TiKPCl [R3m], -4.5% uniaxial strain along [0001] by GGA-PBEsol -> volume per atom 21.4 Å³ per atom
In2CuAgSe4 [Ama2] by GGA-PBEsol -> volume per atom 26.5 Å³ per atom
BN, atomically thin sheet by SCAN -> electron affinity χ 0.83 eV
Hf3TiS3Se5 [P3m1] by PBE+D3(BJ) -> mass density 6.639 g/cm^3, average distance from each atom to its closest neighbor 2.576 angstrom, unit-cell parameter a 3.624 angstrom, lattice constant c 23.62 angstrom, mean distance between the titanium site and the 6 closest atoms 2.574 angstrom
TlPt2S3 [P-3m1], +0.75% biaxial strain in the (0001) plane by GGA-PBE -> unit-cell parameter a 7.256 angstrom, lattice constant c 6.174 angstrom, mass density 8.148 g/cm^3, average distance from each atom to its closest neighbor 2.492 angstrom, distance from sulfur to the closest atom in its first coordination shell 2.363 angstrom, maximum distance from S to its first-shell neighbors 2.425 angstrom
Mg2GeSiN4 [Pc], -0.75% uniaxial strain along [010] by GGA-PBE -> unit-cell parameter a 5.130 angstrom, b 5.388 angstrom, lattice constant c 8.344 angstrom, mass density 3.742 g/cm^3, average distance from each atom to its closest neighbor 1.852 angstrom, distance from magnesium to the closest atom in its first coordination shell 2.073 angstrom
SnVTe4 [P3m1], spins alternating (10-10) planes by LDA (remark: doubtful: it includes the strain energy of another functional's geometry) -> relative energy vs. FM start 65.40 meV per V atom
α-quartz SiO2 by r²SCAN (remark: doubtful: it includes the strain energy of another functional's geometry) -> relative total energy (Ima2 phase taken as zero) -15.67 meV/atom
GaYO3 [R-3], R-3 order with 43% unlike pairs by PBE0 -> calculated E_gap 4.61 eV
AlCdY3S7 [P63], +1.5% biaxial strain in the (0001) plane, other dimensions held by GGA-PBE -> calculated E_gap 2.31 eV
NiCo2PtSi8 [C2/m] by GGA-PBEsol -> formation energy from the elements -0.55 eV/atom
AlGa5P3As3 [Cm], -1% uniaxial strain along [100] by GGA-PBEsol -> maximum distance from Ga to its first-shell neighbors 2.445 angstrom, mean transverse normal strain 0.309 %
MoWS2Se2 [P-6m2], -1.2% biaxial strain in the (0001) plane by r²SCAN -> calculated smallest direct gap 1.383 eV [lab value: MoWS2Se2 (alloy, P63/mmc): optical gap = 1.74 eV (nanostructure, UV-Vis absorbance)]
ordered Zr0.75Hf0.25O2 [P4/mmm] by r2SCAN+SOC -> m_h* (harmonic average over directions) 0.719 mₑ
MoGeSi [I4mm] by PET-OMat-S (machine-learned potential) -> formation energy from the elements -0.27 eV/atom
wurtzite GaN [P63mc], -2% biaxial strain in the (0001) plane by GGA-PBE -> static relative permittivity 10.4 [lab value: unstrained GaN (P63mc): static permittivity = 9 (300 K)]